Calculated properties

GaAlB$_{2}$P$_{4}$ (space group Pm), -2.4% (100) biaxial strain, out-of-plane dimension fixed
functional: MACE-MPA-0 (machine-learned potential)
remark: without LO-TO splitting
highest-frequency Γ mode without LO–TO splitting: 566 cm^-1

Ta$_{4}$As$_{3}$P$_{5}$ (space group P1)
functional: DFT-PBEsol
formation energy: -0.7 eV/atom

Pb$_{2}$ZnSnSe$_{4}$ (space group R-3m), lattice fixed to that of Pb$_{2}$CdSnSe$_{4}$
functional: DFT-HSE06
calculated smallest direct gap: 0.449 eV

CuAuAgIn (space group I-4m2)
functional: HISS
average volume per atom: 17 A^3/atom

BeCdZn2Se4 (space group R3m)
functional: DSH+SOC
calculated band gap: 2.4 eV

VAl (space group Pmma)
functional: DFT-r2SCAN
formation energy: -0.3 eV/atom

MgZnO2 (space group P-4m2), +1% uniaxial strain along [001]
functional: B3LYP
calculated smallest direct gap: 4.082 eV
expt.: MgZnO2 (alloy, P63mc): band gap = 4.5 eV (film)

GaAl$_{4}$PSb$_{4}$ (space group R3m), +2% equibiaxial strain in (0001)
functional: DFT-r2SCAN
total energy per atom referenced to zero strain: 8.687 meV atom⁻¹
half-trace of the in-plane stress tensor (compression negative): 2.456 GPa

Ra2LaSbO6 (space group R-3)
functional: DFT-r2SCAN
remark: doubtful: the cell may not be fully relaxed
calculated band gap: 4.6 eV

HfZr$_{3}$C$_{2}$N$_{2}$ (space group Pmmm), lattice fixed to that of HfTi$_{3}$C$_{2}$N$_{2}$
functional: r²SCAN+SOC
D(E) averaged from about 0.2 eV below to about 0.2 eV above E$_{F}$: 0.209 states/eV per atom

IrAl$_{5}$ (space group I4/mcm)
functional: TM
formation energy: -0.4 eV/atom

LaH$_{2}$Br (space group R-3m), at a pressure of 6 GPa
functional: rVV10
average volume per atom: 17 A^3/atom